{"formula": "sphalerite-type CdSe", "case": "uniaxially strained by +1% along [110]", "measured": "unstrained CdSe (zincblende, F-43m): band gap 1.7 eV (300 K)", "xc": "M08-HX", "calculated E_g^dir [eV]": 3.721}
{"formula": "BiCrO3", "sg": "R-3c", "measured": "BiCrO3 (C2/c): volume 11.78 Å³/atom (7 K, diffraction)", "xc": "SCAN+rVV10", "remark": "not the ground state", "volume per atom [Å^3/atom]": 11.5}
{"formula": "YNa₂CsCl₆", "sg": "#146", "xc": "PET-OMAD-S (machine-learned potential)", "formation energy from the elements [eV/atom]": -2.09}
{"formula": "Al₂Ag₂STeSe₂", "sg": "#5", "xc": "r²SCAN", "static dielectric constant": 8.7}
{"formula": "BiGaSO6", "sg": "P312", "xc": "MACE-MPA-0 (machine-learned potential)", "volume per atom [Å^3/atom]": 11.5}
{"formula": "AlIn", "sg": "#12", "xc": "GGA-PBEsol", "volume per atom [Å^3/atom]": 21.2}
{"formula": "InGa2AlP4", "sg": "P3m1", "xc": "r²SCAN", "formation energy from the elements [eV/atom]": -0.51}
{"formula": "Au₂MgF₈", "sg": "#12", "xc": "LDA+U+SOC", "calculated band gap E_g [eV]": 1.42}
{"formula": "Sn5Ge4C3", "sg": "Cm", "xc": "PET-OMat-S (machine-learned potential)", "formation energy from the elements [eV/atom]": 0.45}
{"formula": "SnGaAlMgAs₄", "sg": "#82", "xc": "r²SCAN", "volume per atom [Å^3/atom]": 25.1}
{"formula": "AlInCu₂O₄", "sg": "#12", "xc": "GGA-PBEsol", "remark": "doubtful", "static dielectric constant": 9.3}
{"formula": "Rh₇Ti", "sg": "#225", "xc": "BLYP", "formation energy from the elements [eV/atom]": -0.34}
{"formula": "PbCa₃Sr₃S₈", "sg": "#166", "xc": "GGA-PBEsol", "remark": "doubtful: the gap is so narrow that the bands may be inverted", "hole effective mass m_h* harmonically averaged over directions [m_e]": 0.434}
{"formula": "Sc₃YS₈", "sg": "#1", "xc": "r²SCAN", "lowest Γ-point phonon frequency excluding acoustic modes (imaginary reported as negative) [cm^-1]": 93.82, "average high-frequency dielectric constant": 7.547, "n_∞ (orientational average)": 2.747}
{"formula": "Al₂RuW", "sg": "#123", "xc": "HSE06", "calculated band gap E_g [eV]": 0.00}
{"formula": "thortveitite (Sc₂Si₂O₇)", "sg": "#12", "measured": "thermal conductivity 9.3 W/(m K) (polycrystal, 295 K, steady-state thermoreflectance)", "xc": "GGA-PBEsol", "remark": "doubtful: two programs disagree under PBEsol", "average κ_L at 300 K [W/(m·K)]": 8.681, "isotropic average of the lattice thermal conductivity tensor at 300 K in the absence of isotopic disorder [W/(m·K)]": 8.693}